1. In2BN3 in P3m1, trigonal: r2SCAN density 6.288 g/cm³, mean distance to the nearest neighbour 1.858 Å, lattice constant a 3.266 Å, lattice constant c 16.15 Å, mean distance from the In site to its 4 nearest neighbours 2.105 Å
2. PtMoSe4 in P3m1, trigonal: rev-vdW-DF2 density 7.832 g/cm³, mean distance to the nearest neighbour 2.544 Å, lattice constant a 3.550 Å, lattice constant c 11.79 Å, mean distance from the Pt site to its 6 nearest neighbours 2.499 Å
3. ordered In0.25Al0.75Sb0.5As0.5 in Amm2, orthorhombic: PBEsol density 4.490 g/cm³, mean distance to the nearest neighbour 2.559 Å, lattice constant a 4.248 Å, lattice constant b 8.530 Å, lattice constant c 12.03 Å, mean distance from the In site to its 4 nearest neighbours 2.693 Å
4. MoZr2N3 in P-3m1: LDA density 8.140 g/cm³, mean distance to the nearest neighbour 2.204 Å, lattice constant a 3.163 Å, lattice constant c 7.544 Å, mean distance from the Mo site to its 6 nearest neighbours 2.174 Å
5. Ba2AlTaO6 in Fm-3m, cubic: r2SCAN density 7.577 g/cm³, mean distance to the nearest neighbour 2.147 Å, lattice constant a 7.975 Å, mean distance from the Al site to its 6 nearest neighbours 1.974 Å
6. LaYV2O6 in P4/mmm, tetragonal: PBE density 6.119 g/cm³, mean distance to the nearest neighbour 2.089 Å, lattice constant a 5.474 Å, lattice constant c 3.855 Å, mean distance from the V site to its 6 nearest neighbours 1.933 Å
7. rhombohedral perovskite LaGaO3: PBEsol density 7.282 g/cm³, mean distance to the nearest neighbour 2.060 Å, lattice constant a 5.526 Å, lattice constant c 13.28 Å, shortest distance from Ga to another atom 1.975 Å; vs experiment: a = 5.543, c = 13.437 Å (trigonal); LaGaO3 (perovskite, Pnma): density = 7.208 g/cm³ (from unit-cell volume)
8. B2 ZrCu: r2SCAN density 7.457 g/cm³, mean distance to the nearest neighbour 2.818 Å, lattice constant a 3.254 Å, mean distance from the Zr site to its 8 nearest neighbours 2.818 Å; vs experiment: a = 3.262 Å (experimental value quoted from Pearson's handbook); ZrCu (amorphous): density = 7.3 g/cm³ (metallic glass)
9. ordered Hf0.5Zr0.5GeO4 in P-4m2, tetragonal: PBE density 6.870 g/cm³, mean distance to the nearest neighbour 1.958 Å, lattice constant a 3.461 Å, lattice constant c 10.96 Å, mean distance from the Ge site to its 4 nearest neighbours 1.931 Å
10. LaInNi2O6 in R3: PBEsol density 7.255 g/cm³, mean distance to the nearest neighbour 1.986 Å, lattice constant a 5.313 Å, lattice constant c 13.12 Å, mean distance from the La site to its 6 nearest neighbours 2.491 Å
11. Co2RuCu in P-6m2, hexagonal: PBE density 9.760 g/cm³, mean distance to the nearest neighbour 2.534 Å, lattice constant a 2.599 Å, lattice constant c 8.215 Å, mean distance from the Ru site to its 12 nearest neighbours 2.562 Å
12. Li8HfO6 in R-3, rhombohedral: PBE density 4.065 g/cm³, mean distance to the nearest neighbour 1.942 Å, lattice constant a 5.492 Å, lattice constant c 15.48 Å, mean distance from the Hf site to its 6 nearest neighbours 2.112 Å
13. LaHfNO2 in Pmma, orthorhombic: r2SCAN density 8.548 g/cm³, mean distance to the nearest neighbour 2.152 Å, lattice constant a 5.942 Å, lattice constant b 3.978 Å, lattice constant c 5.974 Å, mean distance from the Hf site to its 6 nearest neighbours 2.085 Å
14. BiGaSe2Te in P3m1, trigonal: r2SCAN+D3(BJ) density 6.928 g/cm³, mean distance to the nearest neighbour 2.800 Å, lattice constant a 4.018 Å, mean distance from the Bi site to its 6 nearest neighbours 2.965 Å
15. ScB3N4 in Pmm2, orthorhombic: PBE+D3(BJ) density 2.796 g/cm³, mean distance to the nearest neighbour 1.498 Å, lattice constant a 2.633 Å, lattice constant b 5.445 Å, lattice constant c 5.527 Å, mean distance from the Sc site to its 3 nearest neighbours 1.948 Å
16. WP in I4_1md, tetragonal: LDA density 12.59 g/cm³, mean distance to the nearest neighbour 2.440 Å, lattice constant a 3.199 Å, lattice constant c 11.07 Å, mean distance from the W site to its 6 nearest neighbours 2.443 Å; vs experiment: WP (MnP type, Pnma): density = 12.06 g/cm³ (direct density measurement)